Computed values

With HSE06, we obtain for tetragonal Sr2Ag2SeTeF2 in #99 a V/N of 21.6 Å3/atom.
Calculations on hexagonal NiCN2 in #194 with CHGNet 0.3.0 (machine-learned potential) (remark: not the ground state) yield a V/N of 9.8 Å3/atom. When it is measured, the volume is 9.98 Å³/atom (293 K, diffraction).
With r2SCAN, we obtain for trigonal Be3Mg3SeTe5 in #156 a V/N of 26.8 Å3/atom.
With OFR2, we obtain for tetragonal Ti2VPtN in #123 (-1.5% (110) biaxial strain) a V/N of 12.7 Å3/atom.
Calculations on Co6HfTiNbSi6 in Fmm2 with r2SCAN yield a V/N of 12.7 Å3/atom.
Calculations on zincblende SnGe with rSCAN yield a V/N of 28.7 Å3/atom.
With PBEsol, we obtain for cubic HfMnCoRh in #216 (+1% uniaxial deformation along [001]) a V/N of 14.4 Å3/atom.
With rev-vdW-DF2, we obtain for trigonal GaSCl in #156 a V/N of 23.5 Å3/atom.
Calculations on Fe2CoPtNi2 in P4mm with r2SCAN yield a V/N of 12.0 Å3/atom.
With r2SCAN+SOC, we obtain for orthorhombic CaSnS3 in #63 a V/N of 21.7 Å3/atom.
With HSE06+D3(BJ), we obtain for IrSnSe4 in P2/m a V/N of 20.7 Å3/atom.
Calculations on monoclinic CoSb3Se3S5 in #8 with r2SCAN+rVV10 (remark: doubtful: the cells may differ in a second way, such as a distortion that only some of them made, so their differences needn't come from the stated change) yield a V/N of 23.0 Å3/atom.
Calculations on orthorhombic Si4CSn3 in #25 (-2% (001) biaxial strain) with r2SCAN yield a V/N of 21.4 Å3/atom.
With r2SCAN, we obtain for tetragonal Ti2MoRh in #123 (P4/mmm-type order, 67% pairs of dissimilar atoms) a V/N of 15.1 Å3/atom.
Calculations on tetragonal ZrTiGe2Se2 in #99 with PET-MAD-S 1.6 (machine-learned potential) yield a V/N of 18.2 Å3/atom.
Calculations on monoclinic SrMg4O5 in #12 (+1.5% (001) biaxial strain) with PET-OMat-S (machine-learned potential) yield a V/N of 11.8 Å3/atom.